{"formula": "TiIrGe", "sg": "P-6m2", "xc": "SevenNet-l3i5 (machine-learned potential)", "formation energy from the elements [eV per atom]": -0.64}
{"formula": "Ti3AuRh2", "sg": "P4/mmm", "xc": "PET-OMat-S (machine-learned potential)", "lowest Γ-point phonon frequency excluding acoustic modes (imaginary reported as negative) [cm⁻¹]": 60.73}
{"formula": "yttrium fluoroselenide", "sg": "C2/m", "expt.": "YSeF (Pnma): volume = 21.28 Å³/atom (diffraction)", "xc": "PBEsol", "volume per atom [Å3/atom]": 20.6}
{"formula": "Co2HfSi2", "sg": "I4/mmm", "case": "-2% biaxial strain in the (110) plane", "xc": "PBEsol+DMFT", "maximum PM-phase persistent d-shell moment [μ_B]": 0.146, "largest instantaneous d-electron local moment [μ_B]": 1.338, "quasiparticle mass enhancement": 1.248}
{"formula": "Zn2In", "sg": "Cmcm", "xc": "LDA", "remark": "without LO-TO splitting", "highest phonon wavenumber at q = 0 (without LO–TO splitting) [cm⁻¹]": 188}
{"formula": "Pt3Al", "sg": "Pm-3m", "case": "-0.8% biaxial strain in the (110) plane", "xc": "HISS+SOC", "calculated VBM–CBM gap [eV]": 0.00}
{"formula": "Zr2TiC3", "sg": "I4/mmm", "xc": "PBEsol", "volume per atom [Å3/atom]": 11.9}
{"formula": "InAl4PSb4", "sg": "R3m", "case": "on the lattice of GaAl4PSb4", "xc": "r2SCAN", "average nearest-neighbour interatomic distance [Å]": 2.565, "average distance from the In site to its 4 nearest neighbors [Å]": 2.726}
{"formula": "HfSnPtSe6", "sg": "P312", "xc": "HSE06", "calculated VBM–CBM gap [eV]": 1.33}
{"formula": "NiCuC4N4", "sg": "Cmcm", "xc": "CAM-B3LYP", "largest atomic spin magnetic moment [μ_B]": 0.739}
{"formula": "NaY2AgSe4", "sg": "P2/m", "case": "at 1 GPa", "xc": "r2SCAN", "longest Ag bond length in the first coordination shell [Å]": 2.950, "(V − V0)/V0 [%]": -1.881}
{"formula": "MgAl2B2O7", "sg": "R32", "xc": "PET-MAD-S 1.6 (machine-learned potential)", "volume per atom [Å3/atom]": 11.8}